Calculations on monoclinic Tl4Cr8O23(O2) (Cm) with r2SCAN+U yield a ΔEf of -1.57 eV atom⁻¹.

Experiment gives CrNbO4 (alloy, P42/mnm) a band gap of 2.39 eV (UV-vis diffuse reflectance). With r2SCAN+U, we obtain for orthorhombic chromium niobate (Cmcm) a theoretical band gap of 1.38 eV.

Calculations on CsVP2O7 (P21/c) with r2SCAN+U yield a theoretical smallest direct band-gap energy Eg,dir of 1.48 eV.

With r²SCAN, we obtain for hexagonal CoTiNb2S6 (P6322) a minimum directional plasma frequency of 1.17 eV, a max. eigenvalue of the ωp tensor of 2.20 eV, a root mean square Fermi velocity of 2.44 10⁵ m/s, a bulk resistivity times mean free path, ρ0λ of 34.2 10⁻¹⁶ Ω m², a best-axis ρλ product of 26.4 10⁻¹⁶ Ω m² and a ρ0λ along the worst transport axis of 84.3 10⁻¹⁶ Ω m².

Calculations on orthorhombic LiBiFe2O6 (Fdd2) with r2SCAN+U yield a cell volume per atom of 11.5 Å³/atom.

With r²SCAN, we obtain for the (110) surface of orthorhombic CaCl2 (Pnnm) an ionization potential (IP) of 7.82 eV.

Experimentally, Nb2Se (C2/m) has a volume of 18.51 Å³/atom (diffraction). With r2SCAN+rVV10, we obtain for tetragonal Nb2Se (P4/nmm) a cell volume per atom of 19.0 Å³/atom.

In the lab, MgS (Fm-3m) shows a volume of 17.61 Å³/atom (diffraction). Calculations on cubic magnesium sulphide (F-43m) with r2SCAN+rVV10 yield a cell volume per atom of 22.5 Å³/atom.

With r²SCAN, we obtain for Li4PtSn (P6/mmm) a crystal density of 6.12 g/cm^3, a cohesive energy of 3.05 eV atom⁻¹ and a Fermi-level density of states of 0.37 per eV per atom.

Calculations on tetragonal Cs3VCl2F4 (P4/mmm) with r2SCAN+U yield a ΔEf of -2.82 eV atom⁻¹.

Calculations on Rb2CN2 (C2/m) with r2SCAN, at 300 K with vibrations yield an equilibrium volume at room temperature (r2SCAN + phonons) of 21.23 Å³/atom.

Calculations on monoclinic Be2(SO4)F2 (C2) with PBE yield a cell volume per atom of 11.3 Å³/atom.